Calculated properties

Q: What does r2SCANh give for Ge5Si (P-3m1) (-3% biaxial strain in the (0001) plane, other dimensions held)?
A: The calculated band gap is 0.66 eV.

Q: What does HSE06@PBE give for CdZnTe2 (R3m) (-1% biaxial strain in the (0001) plane)?
A: The calculated band gap is 1.35 eV.

Q: What does optB88-vdW give for Sn4Ge7Si (P3m1)?
A: The calculated band gap is 0.00 eV.

Task: estimate the HSE06@PBE result for In2O3 (P-3m1).
Answer: calculated band gap 1.88 eV
When In2O3 (Ia-3) is measured, the band gap is 2.8 eV (indirect).

Q: What does GW (G₀W₀@PBE) give for cubic KBH4 (F-43m) (+2% uniaxial strain along [110], other dimensions held)?
A: The calculated band gap is 9.48 eV.

Q: What does WC give for Cr3Si-type Mo3Pt (uniaxially strained by -1.6% along [111])?
A: The calculated band gap is 0.00 eV.
Measurements on unstrained Mo3Pt (A15, Pm-3n) find a band gap of 0 eV (a metal, no gap).

Task: estimate the DFT (LDA) result for Mn2AlB2 MAB phase (Cmmm) (spins alternating (100) planes).
Answer: calculated band gap 0.00 eV
In the lab, Mn2AlB2 (Cmmm) shows a band gap of 0 eV (metallic, no gap).

Q: What does DFT (PBE) give for monoclinic Sb4GaVO10 (Cm, monoclinic)?
A: The calculated band gap is 2.14 eV.

Q: What does LAK give for tetragonal TiTaCN (P4/mmm, tetragonal) (same cell size and shape as TiHfCN)?
A: The calculated band gap is 0.00 eV.

Task: estimate the GW (G₀W₀@PBE) result for tetragonal AlNbO4 (aluminum niobate) (P-4m2, tetragonal) (at 8 GPa).
Answer: calculated band gap 3.58 eV

Q: What does PBE+D3(BJ) give for 15R-zinc sulfide (R3m, rhombohedral) (at 12 GPa)?
A: The calculated band gap is 2.75 eV.
In experiments on ZnS (phase not stated) at ambient pressure, the band gap is 3.68 eV (bulk, approximate value).

Q: What does HSE06@PBE give for trigonal LuAgZnP2 (P3m1, trigonal) (uniaxially strained by +1% along [0001])?
A: The calculated band gap is 1.06 eV.